compound & space group & case & expt. & functional & result \\
\hline
W3Nb2 & I4/mmm, No. 139 & - & - & DFT (PBE) & density of states within about 0.2 eV of the Fermi level 0.518 states/eV per atom \\
Sb5AlAs6 & P-4m2, No. 115 & external pressure of 6 GPa & - & DFT (r2SCAN) & density of states within about 0.4 eV of the Fermi level 0.354 states/eV per atom \\
CoCuAl & F-43m, No. 216 & (111)-plane biaxial strain: +0.5% & - & DFT (PBE) & lattice constant a 5.549 Å; density 5.812 g/cm³; mean distance to the nearest neighbour 2.398 Å; shortest distance from Cu to its first shell of neighbours 2.397 Å; longest distance from Cu to its first shell of neighbours 2.405 Å; strain normal to the (111) plane -0.910 % \\
Ti2PdAu & Pmm2, No. 25 & under uniaxial strain of +1.5% in the [001] direction, other dimensions fixed & - & DFT (PBEsol) & mean distance to the nearest neighbour 2.760 Å; shortest distance from Pd to its first shell of neighbours 2.760 Å; longest distance from Pd to its first shell of neighbours 2.924 Å \\
CaHg2Sb2 & I4/mmm, No. 139 & external pressure of 2 GPa & - & DFT (r2SCAN) & density of states within about 0.2 eV of the Fermi level 0.460 states/eV per atom \\
SnNb2S6 & P-3m1 & on the lattice of SnPt2S6 & - & PBE+D3(BJ) & lowest optical phonon at the zone centre (negative if imaginary) 50.89 cm⁻¹ \\
CuPTe2 & R3m, No. 160 & external pressure of 4 GPa & - & CHGNet 0.3.0 (machine-learned potential) & volume 22.1 Å³ per atom \\
L10 CoPd & - & (001)-plane biaxial strain: -1% & unstrained CoPd (phase not stated): ordered moment 2 μB (for Co, neutron diffraction) & DFT (PBEsol) & density of states within about 0.2 eV of the Fermi level 1.151 states/eV per atom; mean Fermi velocity 3.534 10⁵ m/s; spin polarisation near the Fermi level -72.68 %; largest spin moment on one atom 1.865 μB; energy relative to the unstrained cell 2.398 meV/atom; mean in-plane stress, positive in tension -3.162 GPa \\
GeSi7 & Pmm2, No. 25 & - & - & DFT (r2SCAN) & theoretical smallest direct gap 0.871 eV \\
CdBeSeTe & P3m1, No. 156 & - & - & HSEsol & theoretical band gap 1.99 eV \\
Pb2GeSi5 & Cmm2 & on the lattice of Sn2GeSi5 & - & DFT (PBE) & density of states within about 0.2 eV of the Fermi level 0.062 states/eV per atom \\
Ag5NiSn2 & Pmm2 & +0.8% uniaxial strain along [001] & - & RPBE & volume 19.2 Å³ per atom \\
strontium zinc oxide & P4/mmm, No. 123 & - & - & MACE-MPA-0 (machine-learned potential) & bulk modulus 107 GPa \\
Al5P3As2 & I-4m2, No. 119 & - & - & GFN1-xTB (tight binding) & lowest optical phonon at the zone centre (negative if imaginary) 56.71 cm⁻¹ \\
MoIr & R-3m, No. 166 & (0001)-plane biaxial strain: +3% & unstrained MoIr (Pmma): volume 14.64 Å³/atom (diffraction) & DFT (r2SCAN) & volume 15.5 Å³ per atom \\
GaAl3B2As6 & Cm, No. 8 & (001)-plane biaxial strain: -0.5% & - & PET-OMat-S (machine-learned potential) & energy relative to the unstrained cell 0.465 meV/atom; mean in-plane stress, positive in tension -0.771 GPa \\